| Crystal | Symmetry | System | Method | Remark | Result | observed |
|---|---|---|---|---|---|---|
| CoGe₂Ni₃Si₂ | Amm2 | - | r2SCAN | - | a-axis length 3.219 angstrom; unit-cell edge length b 6.319 angstrom; c 9.457 angstrom; mass density 7.537 g/cc; ⟨dNN⟩ 2.342 angstrom | - |
| CoCr₂Rh₄V | I4/mmm | at 1.5 GPa | PBEsol | doubtful | a-axis length 5.270 angstrom; c 7.185 angstrom; mass density 10.41 g/cc; ⟨dNN⟩ 2.588 angstrom; distance from rhodium to the closest atom in its first coordination shell 2.588 angstrom; longest Rh–neighbour distance in the first coordination sphere 2.635 angstrom | - |
| Ba₂InLi₆ | P3̄m1 | - | r2SCAN | - | a-axis length 6.457 angstrom; c 7.318 angstrom; mass density 2.709 g/cc; longest Li–neighbour distance in the first coordination sphere 3.918 angstrom | - |
| BaCu₂O₂ | I4₁/amd | - | HSE06 | - | a-axis length 5.755 angstrom; c 10.06 angstrom; mass density 5.907 g/cc; ⟨dNN⟩ 1.998 angstrom; distance from copper to the closest atom in its first coordination shell 1.841 angstrom; longest Cu–neighbour distance in the first coordination sphere 1.841 angstrom | a = 5.722, c = 10.064 Å (diffraction) |
| Ba₄NaO₁₂Ta₃ | Im3̄m | - | HSE06 | - | a-axis length 8.276 angstrom; mass density 7.658 g/cc; ⟨dNN⟩ 2.168 angstrom | - |
| FePTa₄ | P4/mcc | -2.4% biaxial strain in the (001) plane | r2SCAN | - | a-axis length 5.930 angstrom; c 5.186 angstrom; mass density 14.76 g/cc; ⟨dNN⟩ 2.539 angstrom; distance from tantalum to the closest atom in its first coordination shell 2.528 angstrom; longest Ta–neighbour distance in the first coordination sphere 3.284 angstrom | unstrained FePTa4 (Nb4CoSi type, P4/mcc): a = 6.101, c = 5.006 Å (X-ray diffraction), density = 14.45 g/cm³ (X-ray density, X-ray diffraction) |
| BiIn₄ | C2/m | - | PBEsol | - | a-axis length 10.51 angstrom; unit-cell edge length b 4.611 angstrom; c 7.438 angstrom; mass density 8.234 g/cc; ⟨dNN⟩ 3.259 angstrom; β angle of the conventional unit cell 131.6 deg | - |
| CdHgS₂ | R3m | - | HSE06 | - | a-axis length 4.178 angstrom; c 20.42 angstrom; mass density 6.086 g/cc; ⟨dNN⟩ 2.554 angstrom; distance from sulfur to the closest atom in its first coordination shell 2.549 angstrom; longest S–neighbour distance in the first coordination sphere 2.563 angstrom | - |
| Ga₂SSe | Cm | -2% uniaxial strain along [100] | HSE06+D3 | - | a-axis length 9.741 angstrom; unit-cell edge length b 3.698 angstrom; c 5.753 angstrom; mass density 4.158 g/cc; ⟨dNN⟩ 2.378 angstrom; distance from sulfur to the closest atom in its first coordination shell 2.349 angstrom | - |
| C₈H₂₀AsLiO₄ | C2/c | at 9 GPa | r²SCAN+D3(BJ) | - | a-axis length 11.53 angstrom; unit-cell edge length b 7.037 angstrom; c 10.85 angstrom; mass density 1.979 g/cc; ⟨dNN⟩ 1.189 angstrom; distance from carbon to the closest atom in its first coordination shell 1.081 angstrom | - |
| Te₃V | Cmcm | at 2 GPa | r²SCAN+D3(BJ) | - | a-axis length 3.498 angstrom; unit-cell edge length b 12.86 angstrom; c 8.388 angstrom; mass density 7.636 g/cc; ⟨dNN⟩ 2.716 angstrom; distance from vanadium to the closest atom in its first coordination shell 2.669 angstrom | - |
| L12 FePt₃ | - | at 5 GPa | r2SCAN | not the ground state | a-axis length 3.865 angstrom; mass density 18.43 g/cc; ⟨dNN⟩ 2.733 angstrom; distance from platinum to the closest atom in its first coordination shell 2.733 angstrom; longest Pt–neighbour distance in the first coordination sphere 2.733 angstrom; (V − V0)/V0 -1.930 % | FePt3 (L1_2, Pm-3m) at ambient pressure: a = 3.88 Å; FePt3 (isoferroplatinum, Pm-3m) at ambient pressure: density = 18.41 g/cm³ (calculated from X-ray cell) |
| S₄Se₂TaW₂ | P3m1 | +2.25% biaxial strain in the (0001) plane | r²SCAN+D3(BJ) | - | a-axis length 3.332 angstrom; c 19.24 angstrom; mass density 7.491 g/cc; ⟨dNN⟩ 2.486 angstrom; distance from sulfur to the closest atom in its first coordination shell 2.445 angstrom; longest S–neighbour distance in the first coordination sphere 2.446 angstrom | - |
| Hg₅Se₄Te₄Zn₃ | Cm | Cm order with 58% unlike pairs | r2SCAN | - | a-axis length 15.19 angstrom; unit-cell edge length b 8.708 angstrom; c 7.212 angstrom; mass density 7.050 g/cc; ⟨dNN⟩ 2.589 angstrom; β angle of the conventional unit cell 90.13 deg | - |
| Al₂NiRu₄Ti | R3̄m | - | r2SCAN | - | a-axis length 4.219 angstrom; c 20.60 angstrom; mass density 8.858 g/cc; ⟨dNN⟩ 2.532 angstrom | - |
| Sb₂Se₂Te | R3̄m | at 0.5 GPa | HSE06+D3 | - | a-axis length 4.081 angstrom; c 29.33 angstrom; mass density 6.231 g/cc; ⟨dNN⟩ 2.852 angstrom; distance from tellurium to the closest atom in its first coordination shell 3.120 angstrom; longest Te–neighbour distance in the first coordination sphere 3.120 angstrom | Sb2Se2Te (tetradymite type, R-3m) at ambient pressure: a = 4.115 Å |
| Cd4HgS4Te | Cm | -0.8% biaxial strain in the (001) plane | HSE06 | - | a-axis length 14.01 angstrom; unit-cell edge length b 4.236 angstrom; c 10.46 angstrom; mass density 5.538 g/cc; ⟨dNN⟩ 2.576 angstrom; distance from sulfur to the closest atom in its first coordination shell 2.543 angstrom | - |
| Ti4CrN4 | I4/m | - | r2SCAN | - | a-axis length 6.592 angstrom; c 4.239 angstrom; mass density 5.400 g/cc; ⟨dNN⟩ 2.016 angstrom; distance from titanium to the closest atom in its first coordination shell 2.009 angstrom; longest Ti–neighbour distance in the first coordination sphere 2.148 angstrom | - |
| MgAl2SnO6 | P-3m1 | at 1.5 GPa | HSE06+D3 | - | a-axis length 3.067 angstrom; c 13.43 angstrom; mass density 4.448 g/cc; ⟨dNN⟩ 1.867 angstrom; distance from magnesium to the closest atom in its first coordination shell 2.081 angstrom; longest Mg–neighbour distance in the first coordination sphere 2.081 angstrom | - |
| Fe₇Ni | Pmmm | - | r2SCAN | - | a-axis length 2.850 angstrom; unit-cell edge length b 4.047 angstrom; c 8.070 angstrom; mass density 8.021 g/cc; ⟨dNN⟩ 2.468 angstrom; distance from nickel to the closest atom in its first coordination shell 2.471 angstrom | - |
| Co₁₁NiRu₂Zn₂ | I4/mmm | +1% biaxial strain in the (001) plane | PBEsol | - | a-axis length 5.054 angstrom; c 13.84 angstrom; mass density 9.771 g/cc; ⟨dNN⟩ 2.479 angstrom; distance from zinc to the closest atom in its first coordination shell 2.495 angstrom; longest Zn–neighbour distance in the first coordination sphere 2.527 angstrom | - |
| O₈Sr₂Zr₃ | C2/m | - | HSE06 | - | a-axis length 11.85 angstrom; unit-cell edge length b 6.561 angstrom; c 5.481 angstrom; mass density 4.809 g/cc; ⟨dNN⟩ 2.133 angstrom; β angle of the conventional unit cell 110.8 deg | - |
| RhSn | Pnma | +2.4% biaxial strain in the (100) plane | r2SCAN | - | a-axis length 5.707 angstrom; unit-cell edge length b 3.999 angstrom; c 6.765 angstrom; mass density 9.534 g/cc; ⟨dNN⟩ 2.681 angstrom; distance from rhodium to the closest atom in its first coordination shell 2.681 angstrom | - |
| α-As | - | +1% uniaxial strain along [1-100] | r²SCAN+D3(BJ) | - | a-axis length 3.781 angstrom; c 10.57 angstrom; mass density 5.744 g/cc; ⟨dNN⟩ 2.511 angstrom; distance from arsenic to the closest atom in its first coordination shell 2.511 angstrom; longest As–neighbour distance in the first coordination sphere 2.527 angstrom | unstrained As (R-3m): a = 3.76, c = 10.555 Å (powder, 298 K); unstrained As (grey, R-3m): density = 5.73 g/cm³ (293 K) |